When AuTaBr6 [R-3] is calculated with SevenNet-0 (machine-learned potential), the E_f is -0.76 eV per atom. Experimentally, unstrained NbInO4 (P2/c) has a volume of 11.96 Å³/atom (diffraction). We ran DFT-PBEsol on wolframite NbInO4 (uniaxial strain ∥ [100]: +1.6%) and found that its mean atomic volume is 12.1 Å^3/atom. We ran BEEF-vdW on Ir3PtPd3Al [C2/c] and found that its density of electronic states g(E) within roughly 0.4 eV on either side of the Fermi level is 0.999 states/eV per atom. We ran DFT (LDA) on Bi2O2Te [I4/mmm, #139] and found that its density of electronic states g(E) within roughly 0.2 eV on either side of the Fermi level is 0.056 states/eV per atom. We ran PET-MAD-S 1.6 (machine-learned potential) on InAg2AsS4 [C2, #5] and found that its mean atomic volume is 24.6 Å^3/atom. When Ga2Ru3V3 [R3m, #160] is calculated with r2SCAN+SOC, the E_f is -0.44 eV per atom. When GaInNa2Se4 [I-4, #82] is calculated with DFT (r2SCAN), the frequency of the lowest Γ-point optical mode (negative values denote imaginary frequencies) is 53.88 cm^-1. When Sn3ZrS7Se [R3m, #160] is calculated with MACE-MPA-0 (machine-learned potential), the isotropic shear modulus μ (Hill approximation) is 21.91 GPa, the Young's modulus E in the Hill approximation is 54.43 GPa, the elastic stiffness constant C11 is 71.79 GPa, the elastic stiffness constant C12 is 21.84 GPa, the elastic stiffness constant C13 is 14.94 GPa and the elastic stiffness constant C33 is 69.82 GPa. When ReMoS4 [P-6m2, #187] (external pressure of 0.5 GPa) is calculated with HLE17, the density of electronic states g(E) within roughly 0.2 eV on either side of the Fermi level is 0.424 states/eV per atom, the spin polarisation in the vicinity of the Fermi level is 70.55 % and the max. atomic spin moment m_s is 0.811 μB. We ran DFT-PBEsol on Cd2SnPb3Te6 [P3m1, #156] and found that its mean atomic volume is 30.8 Å^3/atom. We ran DFT (LDA) on Zr3GeP [Cmcm, #63] (remark: doubtful: it includes the strain energy of another functional's geometry) and found that its E_f is -1.02 eV per atom. When Hf4Ru5Zn [P4/mmm] (at 10 GPa) is calculated with r2SCAN+SOC, the density of electronic states g(E) within roughly 0.2 eV on either side of the Fermi level is 0.319 states/eV per atom. When Sn3STe2 [C2/m, #12] (keeping the Ge3STe2 lattice) is calculated with DFT (r2SCAN), the bulk elastic modulus is 72 GPa. We ran DFT (r2SCAN) on Sn4Au2Co [C2/m, #12] and found that its E_f is -0.07 eV per atom. When Be4CdSe5 [P3m1] is calculated with GFN1-xTB (tight binding), the elastic stiffness constant C44 is 29.44 GPa, the Poisson's ratio (Hill) is 0.261, the polycrystalline longitudinal elastic wave velocity v_l is 5.196 km/s, the transverse acoustic velocity v_T in polycrystalline form is 2.953 km/s and the elastic-constant Debye temperature T_D is 365.9 K. When AcCd2BiO6 [R3] (-1.2% biaxial strain in the (0001) plane) is calculated with DFT (r2SCAN) (remark: doubtful), the hole effective mass (harmonic mean over directions) is 2.744 m_e. When ZnPdLa2Sb2O2 [P-4m2, #115] is calculated with MACE-MPA-0 (machine-learned potential), the mean atomic volume is 20.8 Å^3/atom. We ran hybrid DFT (HSE06) on ThSi2-type YSi2 [I41/amd, #141] (+0.5% (110) biaxial strain) and found that its density of electronic states g(E) within roughly 0.2 eV on either side of the Fermi level is 0.266 states/eV per atom, its total energy per atom referenced to zero strain is 0.502 meV per atom and its mean biaxial stress (tension positive) is 0.950 GPa. We ran optB86b-vdW on PbSn3Co2 [Fmm2, #42] and found that its density of electronic states g(E) within roughly 0.2 eV on either side of the Fermi level is 0.566 states/eV per atom. When ScOF [R-3m, #166] is calculated with optB88-vdW+U, the calculated bandgap is 4.43 eV. We ran DFT (r2SCAN) on AlWMo4 [C2/m, #12] (+1% (001) biaxial strain) and found that its cell parameter a is 9.991 angstrom, its cell length b is 3.177 angstrom, its c lattice constant is 6.278 angstrom, its theoretical density is 10.49 g/cm3, its nearest-neighbor distance averaged over all atoms is 2.692 angstrom and its minimum first-shell coordination distance d_min of Mo is 2.665 angstrom. When AlAu6La2 [P-3m1, #164] is calculated with hybrid DFT (HSE06), the density of electronic states g(E) within roughly 0.2 eV on either side of the Fermi level is 0.361 states/eV per atom. We ran DFT (r2SCAN) on Ni3Co3W2 [R32, #155] and found that its cell parameter a is 6.701 angstrom, its c lattice constant is 7.187 angstrom, its theoretical density is 12.85 g/cm3, its nearest-neighbor distance averaged over all atoms is 2.346 angstrom, its minimum first-shell coordination distance d_min of Co is 2.295 angstrom and its first-shell Co bond distance (max.) is 2.538 angstrom. We ran DFT (LDA) on L12 Pd3Sn [Pm-3m] (-1.5% biaxial strain in the (111) plane) and found that its calculated bandgap is 0.00 eV.